| formula | space group | system | method | result | experiment |
|---|---|---|---|---|---|
| Co<sub>3</sub>Cu | Cmmm, no. 65 | - | PBEsol | density 9.404 g/cm³; mean distance to the nearest neighbour 2.462 Å; lattice constant a 4.926 Å; lattice constant b 6.998 Å; lattice constant c 2.462 Å; mean distance from the Co site to its 12 nearest neighbours 2.466 Å | - |
| bismuth iron oxide | P4mm, no. 99 | at 3 GPa | rev-vdW-DF2 | lattice constant a 3.699 Å; lattice constant c 4.629 Å; density 8.201 g/cm³; mean distance to the nearest neighbour 1.988 Å; shortest distance from O to its first shell of neighbours 1.857 Å; longest distance from O to its first shell of neighbours 1.949 Å | BiFeO3 (phase not stated) at ambient pressure: density 8.38 g/cm³ (ceramic, X-ray density, nominal composition, minor impurity phases present, X-ray diffraction) |
| PdPt<sub>3</sub>SiGe<sub>3</sub> | Pm, no. 6 | ε<sub>biax</sub> = -1.5% in the (001) plane, all other strains zero | PBE | calculated band gap 0.00 eV | - |
| HgZnSTe | Pmm2 | +0.8% biaxial strain in the (001) plane | PBE | volume 28.1 Å³/atom | - |
| Si4GeC2Sn | Pm | Pm order with 71% unlike pairs | PBE | volume 16.8 Å³/atom | - |
| La<sub>2</sub>YLuO<sub>6</sub> | P3m1, no. 156 | - | PBEsol | formation energy -3.57 eV/atom | - |
| Pb6SSe5 | Cm | - | vdW-DF-cx+U | hole mass (harmonic mean over directions) 0.270 m_e | - |
| PbSnCl<sub>6</sub> | R3, no. 146 | - | PBE+D3(BJ) | bulk modulus 12 GPa | - |
| Pd | Fm-3m | - | MEAM (force field) | volume 14.7 Å³/atom | volume 14.75 Å³/atom (diffraction) |
| LaPdSn | F-43m, no. 216 | - | LDA | formation energy -0.81 eV/atom | - |
| ordered W<sub>0.25</sub>Mo<sub>0.75</sub>S<sub>1.5</sub>Se<sub>0.5</sub> | Cm, no. 8 | - | r²SCAN+D3(BJ) | lattice constant a 25.65 Å; lattice constant b 3.201 Å; lattice constant c 5.541 Å; density 6.135 g/cm³; mean distance to the nearest neighbour 2.420 Å; β of the conventional cell 102.0 ° | - |
| Pb<sub>2</sub>SbNbO<sub>6</sub> | Amm2, no. 38 | - | PBEsol | mean electron effective mass 0.62 m_e | - |
| TaSbO5 | I4mm | at 4 GPa | PET-MAD-S 1.6 (machine-learned potential) | volume 17.7 Å³/atom | - |
| Sc2TlBi3 | P-6m2 | - | PBE | formation energy -0.28 eV/atom | - |
| wurtzite indium mononitride | P6<sub>3</sub>mc, no. 186 | at 3 GPa | PBEsol | volume 15.1 Å³/atom | InN (P63mc) at ambient pressure: volume 15.39 Å³/atom (diffraction) |
| ordered Hf<sub>0.5</sub>Zr<sub>0.5</sub>SnSe<sub>4</sub> | - | isolated sheet | r2SCAN | mean distance to the nearest neighbour 2.672 Å; height between the outermost atoms 3.303 Å; lattice constant a 3.806 Å; lattice constant b 13.28 Å; mean distance from the Se site to its 3 nearest neighbours 2.705 Å | - |